Computed values

At the PET-OMat-S (machine-learned potential) level, Sc₄PtAu₂Ga (R-3m, no. 166) (remark: without LO-TO splitting) shows a highest phonon wavenumber at q = 0 (without LO–TO splitting) of 221 1/cm. According to rVV10, C₄MnNS₅ (C2/c, no. 15) has an average electron effective mass of 2.04 m₀. According to PET-OMat-S (machine-learned potential), CuAl3In2Se8 (P-4) has a cell volume per atom of 26.4 A^3/atom. At the LDA level, BaAlGeH (P3m1, no. 156) shows a calculated energy gap of 0.64 eV. According to r²SCAN, PdNi₂Si₂ (I4/mmm, no. 139) (6 GPa) has a DOS near EF (about ±0.2 eV) of 0.568 states/eV per atom. At the GFN1-xTB (tight binding) level, Ti₃NbC₂N₂ (R3m, no. 160) (ε = -4.5% along [11-20], all other strain components zero) shows an energy relative to the unstrained structure of 26.39 meV per atom and a uniaxial stress (tension positive) of -22.70 GPa. According to HSE06, Fe₂Cr₃O₁₂ (P2₁/c, no. 14) (remark: not the ground state) has a calculated energy gap of 2.69 eV. At the r²SCAN level, Mo12Co3Ir (Fm-3) shows a lattice constant a of 9.809 Å, a mass density of 10.70 g/cc and an avg. NN distance rNN of 2.516 Å. According to HSE06, FeCuC₅N₆O (I4mm, no. 107) (+1.6% biaxial strain parallel to (110), zero out-of-plane strain) has a magnetization M of 0.07 μB/atom. At the SCAN level, SnSi2O6 (C222) (remark: doubtful: it includes the strain energy of another functional's geometry) shows a formation energy of -2.50 eV atom⁻¹. At the PBEsol level, Zr₅Te₄ (I4/m, no. 87) (biaxially strained by -1.5% in the (001) plane) shows a cell volume per atom of 23.7 A^3/atom. Measurements on unstrained Zr5Te4 (I4/m) find a volume of 24.74 Å³/atom (293 K, diffraction). According to WC, ordered LuIn₀.₅Ga₀.₅CO (P3m1, no. 156) has a calculated energy gap of 1.05 eV.